Simulation summary

Rb2Pd2Pt [P-3m1]
functional: r²SCAN
net magnetic moment: 0.00 μB/atom

TiN electrode on a bilayer of 1.9-nm-thick HfO2 and 0.7-nm-thick SiO2, where the oxygen plane contains 3 N, the contact plane 2 Al and 2 Ga, and the second plane 1 O
functional: our DFT code (r²SCAN)
threshold voltage: -0.586 V
channel charge: 21.0 10¹²/cm²
effective work function: 3.62 eV

Si: silicon with 2 P added and 3 Si removed, structure 47dc16
functional: r²SCAN
energy from the start: -0.35 eV

Pr2Rh3Ge [R-3m]
functional: r²SCAN
remark: 4f moments left out
net magnetic moment: 0.00 μB/atom

antifluorite Be2Si
functional: r²SCAN
net magnetic moment: 0.00 μB/atom

ScNbN2 [P63/mmc]
functional: GGA-PBE
volume: 10.9 Å³/atom

tetragonal GeS2 [I-42d], (110) surface
functional: HSE06, with the vacuum from r²SCAN+rVV10
ionisation energy by HSE06: 7.00 eV
electron affinity by HSE06 at the most stable face: 3.43 eV

rock-salt cerium mononitride
functional: r²SCAN
density: 7.81 g/cm³
energy above competing phases: -167 meV/atom
cohesive energy: 6.08 eV/atom
states at Fermi level: 0.88 per eV per atom
measured: density 7.89 g/cm³, cohesive energy 293 kcal/mol (six-coordinate structure)

Ni5PtBe4 [P4/nmm]
functional: GGA-PBE
net magnetic moment: 0.00 μB/atom

InAs doped to 10^16.6 cm⁻³ with zinc and grown at 700 °C with the anion chemical potential a fraction 0.5 of the way from the anion-poor to the anion-rich limit
functional: VASP (PBEsol with hybrid band edges)
log10 of the holes per cm³: 16.54
log10 of the solubility per cm³: 20.78
supersaturation: -0.821 eV

cadmium metagermanate ilmenite [R-3]
functional: HSE
computed band gap: 3.43 eV

cobalt disulfide (CoS2) [P-3m1]
functional: GGA-PBE
formation energy: -0.30 eV/atom
measured: CoS2 (Pa-3): formation enthalpy -153 kJ/mol